First-principles data

formula, symmetry, system, measured, functional, volume [Å³/atom]
nickel iron selenide NiFe₂Se₄, C2/m, ε_biax = -1.5% in the (001) plane, -, PET-OMat-S (machine-learned potential), 16.3
ScB₃N₄, Amm2, Ima2 configuration, -, DFT-r2SCAN, 8.2
alpha-B2O3, P3121, +1.5% uniaxial strain along [0001], unstrained B2O3 (P3121): volume = 9.05 Å³/atom (diffraction), DFT-PBEsol, 9.2
Sr-Ca-Pt-Li compound SrCa₅Pt₃Li₃, Cm, -, -, CHGNet 0.3.0 (machine-learned potential), 28.3